First-principles data

r2SCAN+rVV10 run on Rb2K2CdP2 (R-3m) finished: volume = 37.4 A^3/atom
r2SCAN run on BePd (P213) finished: vF (rms) = 5.38 10⁵ m/s
HSE06 run on BiRhO3 (R3m) finished: calculated E_gap = 1.66 eV [experimental value: BiRhO3 (Pnma): band gap 1.3 eV (powder, diffuse reflectance)]
r2SCAN run on Li5Pt (P6/mmm) finished: net spin moment = 0.00 μB per atom
r2SCAN+rVV10 run on LuMgSn (I4/mmm) finished: solar absorptance of a flat surface = 49 %, negative of the ratio of the real to the imaginary part of the permittivity at 633 nm = 0.00, R at 633 nm = 44 %, visible light transmission (VLT) at 10 nm film thickness = 25 %, polarised reflectance contrast ΔR at 633 nm = 11 points, imaginary part of the interband dielectric function averaged over 800–2500 nm = 24.0
r2SCAN+rVV10 run on As4Cd3Na2Sn (Cm) finished: enthalpy of formation = -0.34 eV atom⁻¹
rev-vdW-DF2 run on H4I3In2N (Cmm2) finished: net spin moment = 0.00 μB per atom
r2SCAN run on Cu3S8Ta2Tl3 (C2) finished: average electron effective mass = 1.42 m0
r2SCAN run on RuZn3 (Pm-3m) finished: net spin moment = 0.00 μB per atom
r2SCAN+rVV10 run on K2Ag2BH4 (R3m) finished: net spin moment = 0.00 μB per atom
r2SCAN run on MgO (Fm-3m) finished: crystallographic density Dx = 3.60 g/cc, decomposition energy (negative if stable) = -1570 meV atom⁻¹, atomization energy per atom = 5.25 eV atom⁻¹ [experimental value: density 3583 kg/m³ (periclase), cohesive energy 239 kcal/mol (six-coordinate structure)]
r2SCAN run on Al2MgS4 (Fd-3m) finished: static εr = 10.0
PBEsol run on B2Fe2Y (I4/mmm) finished: enthalpy of formation = -0.49 eV atom⁻¹
r2SCAN+rVV10 run on As2MoTe2 (P3m1) finished: enthalpy of formation = -0.17 eV atom⁻¹
linear response in PBEsol run on CaP4Zr3 (R-3m) finished: electron-phonon coupling strength = 0.41
PBEsol, with the gap widened to HSE06's run on RbH (Pm-3m), carriers: holes finished: electronic part of the relative permittivity after widening the bandgap to that of HSE06 = 3.0, total (electronic + ionic) dielectric constant with the gap shifted to that of HSE06 = 12.8
HSE06 run on HgHfCl4 (C2/c) finished: calculated E_gap = 2.03 eV
isotropic Eliashberg theory in r2SCAN run on N3NbTi2 (P63/mmc) finished: Tc (isotropic Migdal–Eliashberg) = 4.2 K
r2SCAN run on Fe3NiZr2 (R-3m) finished: calculated E_gap = 0.00 eV
r2SCAN, averaged at 300 K run on Cd2O4S2 (I-42d) finished: average hole effective mass = 5.29 m0
r2SCAN run on LiTlO2 (R-3m) (remark: without LO-TO splitting) finished: highest phonon wavenumber at q = 0 (without LO–TO splitting) = 445 1/cm
r2SCAN run on Bi2Hg2KNa (P-4m2) finished: crystallographic density Dx = 7.78 g/cc, atomization energy per atom = 1.50 eV atom⁻¹, DOS at EF = 0.139 per eV per atom
r2SCAN run on O12ScSm2V3 (I41/amd) finished: static εr = 16.5
HSE06 run on O8S2Zr (P-3m1) finished: calculated E_gap = 5.54 eV